SnGeS2Se2, sheet, +2% uniaxial strain along a shortest lattice vector
functional: PBEsol
ionization potential (IP): 6.0 eV

NiAgIn (space group P3m1), on the lattice of NiCuIn
functional: PBE
density of states N(E) averaged over approximately E_F ± 0.2 eV: 0.416 states/eV per atom

ordered Sn₀.₅Ge₀.₅ (space group P6̄m2), biaxially strained by +3% in the (112̄0) plane
functional: LAK
density of states N(E) averaged over approximately E_F ± 0.2 eV: 0.018 states/eV per atom

barium lanthanum tantalum oxide (Ba₂LaTaO₆) (space group R3̄), biaxially strained by +1.5% in the (0001) plane
functional: PW91
m_e*: 0.81 m0

lead tin oxide (Pb₃SnO₄) (space group P4mm)
functional: rev-vdW-DF2
cell length a: 3.977 Å
unit-cell edge length c: 10.06 Å
density ρ: 8.397 g/cc
mean nearest-neighbor separation: 2.302 Å

IMoSb (space group P6̄m2)
functional: rev-vdW-DF2
average volume per atom: 24 A^3/atom

Na₂S₆TeV₃ (space group P6̄2m)
functional: vdW-DF-cx
formation enthalpy: -1.2 eV per atom

ordered Hf₀.₅Zr₀.₅O₂ (space group C2/m), +1% equibiaxial strain in (010), other strain components zero
functional: PBE
calculated E_g (direct): 3.574 eV

indium gallium oxide (InGaO₃) (space group P6₃/mmc), biaxially strained by -1.6% in the (0001) plane
functional: PBE
cell length a: 3.315 Å
unit-cell edge length c: 12.40 Å
density ρ: 6.543 g/cc
mean nearest-neighbor separation: 2.009 Å
minimum first-shell coordination distance d_min of O: 1.914 Å
d_max from O to its first coordination shell: 2.205 Å
experiment: unstrained InGaO3 (P63/mmc): a = 3.31, c = 12.039 Å (diffraction)

yttrium indium oxide (YInO₃) (space group R32)
functional: MACE-MPA-0 (machine-learned potential)
K_0: 144 GPa

vanadium oxide (VO₂) (space group I4₁/a), same cell size and shape as NbO₂
functional: PBE
mean nearest-neighbor separation: 1.802 Å
mean bond length between the V site and its 6 nearest neighbours: 2.060 Å

C₂SiV (space group P4̄m2)
functional: rVV10
remark: doubtful: it includes the strain energy of another functional's geometry
formation enthalpy: 0.1 eV per atom

ordered Zr₀.₅Ti₀.₅Nb₂Si₆ (space group P2)
functional: PET-MAD-S 1.6 (machine-learned potential)
frequency of the lowest Γ-point optical mode (negative values denote imaginary frequencies): 153.2 1/cm

AgAs₂CuTe₂ (space group Pmn2₁)
functional: PBE+D3(BJ)
average volume per atom: 27 A^3/atom

cesium silver titanium fluoride (Cs₂AgTiF₆) (space group Fm3̄m), at 3 GPa
functional: LDA
magnetization M: 0.1 μB per atom

TiWCo₃Al₃ intermetallic (space group R3̄m)
functional: MACE-MPA-0 (machine-learned potential)
stiffness matrix element C44: 55.42 GPa
Poisson's ratio ν_H in the Hill approximation: 0.314
polycrystalline P-wave velocity: 5.698 km s⁻¹
polycrystalline transverse sound velocity: 2.968 km s⁻¹
elastic Debye temperature θ_D: 418.7 K

Al₃LaO₁₂Sr₃Ta (space group Amm2), under uniaxial strain of +1.6% in the [100] direction
functional: MACE-MPA-0 (machine-learned potential)
strain energy E_s: 2.043 meV per atom
applied uniaxial stress (σ > 0 for tension): 3.388 GPa

indium niobium oxide (InNbO₄) (space group Cmmm)
functional: LDA
calculated bandgap energy: 2.1 eV

BiFeO3 (space group R3m)
functional: PBEsol
density of states N(E) averaged over approximately E_F ± 0.2 eV: 0.552 states/eV per atom
spin polarization near E_F: -57.76 %
highest spin magnetic moment among all atomic sites: 2.513 μB
total-energy difference E − E_C2/m: 14.80 meV per atom
experiment: BiFeO3 (R3c): ordered moment 3.8 μB (for Fe, approximate)

Co₂PtAl intermetallic (space group Pmmm), biaxially strained by +1.6% in the (100) plane
functional: PBEsol
average volume per atom: 13 A^3/atom

niobium bismuth oxide (NbBiO₅) (space group Cc)
functional: PBE
density ρ: 6.784 g/cc
mean nearest-neighbor separation: 1.969 Å
cell length a: 13.46 Å
cell length b: 5.034 Å
unit-cell edge length c: 5.663 Å
angle between the a and c axes of the conventional cell: 103.0 degrees

C₃Ge₂Pb₅ (space group P3m1)
functional: r²SCAN
cell length a: 3.771 Å
unit-cell edge length c: 19.44 Å
density ρ: 8.443 g/cc
mean nearest-neighbor separation: 2.445 Å
minimum first-shell coordination distance d_min of Pb: 2.281 Å
d_max from Pb to its first coordination shell: 3.771 Å

tungsten hafnium oxide (WHfO₄) (space group Cmmm), at 8 GPa
functional: WC
density of states N(E) averaged over approximately E_F ± 0.2 eV: 0.671 states/eV per atom

As₅SbSe₂Te₇ (space group P3m1)
functional: r²SCAN+D3(BJ)
formation enthalpy: 0.0 eV per atom

Hg2AsBr (space group P3m1)
functional: optB88-vdW
average volume per atom: 34 A^3/atom

ordered In₀.₅Ga₀.₅Se (space group P6̄m2)
functional: r²SCAN+rVV10
calculated bandgap energy: 1.0 eV

cadmium lead selenide (Cd₂PbSe₃) (space group I4̄m2)
functional: PBE+D3(BJ)
m_e*: 0.25 m0

CuP2VSe6 (space group C2)
functional: rSCAN
spin polarization near E_F: 96.35 %
highest spin magnetic moment among all atomic sites: 2.140 μB

CuPt-ordered In₀.₅Ga₀.₅P (space group R3m), under uniaxial strain of +1.5% in the [0001] direction
functional: HSE06@PBE
calculated E_g (direct): 1.391 eV
experiment: unstrained In0.5Ga0.5P (CuPt-ordered, R3m): band gap 1.8 eV (298 K, approximate, spontaneously ordered sample)

palladium cobalt tin antimonide (PdCoSn₂Sb₄) (space group C2/m)
functional: PBE
magnetization M: 0.0 μB per atom

tin cadmium selenide (SnCdSe₂), free-standing 2D crystal, uniaxial strain ε_xx = +3%, x ∥ shortest lattice vector
functional: r²SCAN
in-plane lateral strain: -0.335 %

calcium titanium tin oxide (Ca₂TiSnO₆) (space group P4/mmm)
functional: PET-OMat-S (machine-learned potential)
frequency of the lowest Γ-point optical mode (negative values denote imaginary frequencies): -169.8 1/cm